Task: estimate the r²SCAN result for the (1 0 0) face of tetragonal Cr1 Cu8 [I4/mmm] (7.6 Å slab) (remark: doubtful).
Answer: density of states within about 0.2 eV of the Fermi level 0.417 states/eV per atom and spin polarisation near the Fermi level 0.61 %

Task: estimate the GGA-PBEsol result for a sheet of Sn3TeSeS4 (remark: doubtful).
Answer: ionization potential 6.00 eV

Q: What does AM05 give for rhombohedral Ca3 O6 Ru1 [R-3]?
A: The theoretical gap between filled and empty levels is 0.000 eV.

Q: What does r²SCAN give for CoSb2O6 [P-31m] (remark: not the ground state)?
A: The largest spin moment on one atom is 2.739 μB.
In the lab, CoSb2O6 (P42/mnm) shows an ordered moment of 3.3 μB (for Co, give or take 0.2, extrapolated to 0 K, by neutron diffraction).

Task: estimate the PET-OMat-S (machine-learned potential) result for RbCo3O6 [C2/m].
Answer: volume 14.4 Å³ per atom

Task: estimate the GGA-PBEsol result for a (100) film of Pt8Al (about 8 Å thick ({110} on the underlying cubic axes), with Ni for the outermost Pt).
Answer: net moment 0.32 μB per atom

Task: estimate the GGA-PBEsol result for tetragonal Cu4 Mn1 Se4 [I-42m].
Answer: energy of formation -0.21 eV per atom

Q: What does HSE give for the (11-20) face of rhombohedral As1 Ca2 I1 [R-3m] (6.5 Å slab)?
A: The theoretical smallest direct gap is 1.368 eV.

Q: What does HSE give for the (1 0 0) face of orthorhombic Rh1 Ta1 [Pmma] (13.6 Å slab)?
A: The work function is 4.48 eV.

Task: estimate the SevenNet-l3i5 (machine-learned potential) result for trigonal Cu2 Ni7 [P-31m].
Answer: bulk modulus 194 GPa

Task: estimate the r2SCAN+SOC result for a neutral Rh vacancy in Sc2RhZn [Fm-3m] (32-atom cell, from the pure elements).
Answer: defect formation energy 2.66 eV

Q: What does GGA-PBEsol give for tetragonal Au4 Fe1 [I4/mmm]?
A: The energy of formation is 0.06 eV per atom.

Task: estimate the vdW-DF-cx result for monoclinic Ga2 In1 Se2 Te1 [Cm].
Answer: theoretical smallest direct gap 0.557 eV

Task: estimate the r2SCAN+rVV10 result for a Na-for-Cr substitution in C11b Cr2Al (1 in every 18 substituted).
Answer: substitution energy 3.76 eV

Q: What does r²SCAN give for hexagonal As3 Ca6 Cu6 P1 Sb2 [P-6]?
A: The energy of mixing from Ca3Cu3As2Sb and Ca3Cu3P2Sb in the P-62m structure is 0.198 meV/atom.

Q: What does HSE give for monoclinic Au1 Br2 Cl1 Rb4 [P2/m]?
A: The theoretical band gap is 3.99 eV.

Task: estimate the HSE result for an Ir-for-Nb substitution (6-fold site) in tetragonal Nb3 Si2 [P4/mbm] (1 in every 18 substituted).
Answer: substitution energy 1.21 eV

Q: What does HSEsol give for the (0 1 0) face of monoclinic ordered Mg0.4Zn0.6S0.2Se0.8 [Cm] (4.0 Å slab)?
A: The ionization potential is 6.79 eV.

Task: estimate the PBEsol+DMFT result for a Sb-for-Te substitution (site 5 of 6) in trigonal ordered W0.25Mo0.75S0.5Te1.5 [P3m1] (1 in every 18 substituted).
Answer: largest lasting moment of a d shell in the paramagnet 0.088 μB and largest instantaneous moment of a d shell 1.778 μB

Q: What does HSE give for the (1 0 0) face of orthorhombic In2 Pd3 Sb1 [Cmcm] (12.2 Å slab) (remark: doubtful: it includes the strain energy of another functional's geometry)?
A: The surface energy is 1.01 J/m².

Task: estimate the OFR2 result for the (1 0 0) face of tetragonal Al1 Ga1 Hf1 [P4/nmm] (9.6 Å slab).
Answer: theoretical band gap 0.00 eV

Q: What does HSE give for a neutral Se self-interstitial in orthorhombic Cu1 Mn1 Se3 Sr1 [Cmcm] (36-atom simulation cell)?
A: The net spin moment of the cell is 24 μB and the largest spin moment on one atom is 4.439 μB.

Q: What does DFT-LDA give for tetragonal La5 Sn1 Te4 [I4/m] (remark: doubtful: it includes the strain energy of another functional's geometry)?
A: The energy of formation is -1.47 eV per atom.

Task: estimate the r²SCAN result for tetragonal ordered Ba0.5Sr0.5GaAl [P4mm].
Answer: lattice constant a 4.445 Å and lattice constant c 8.040 Å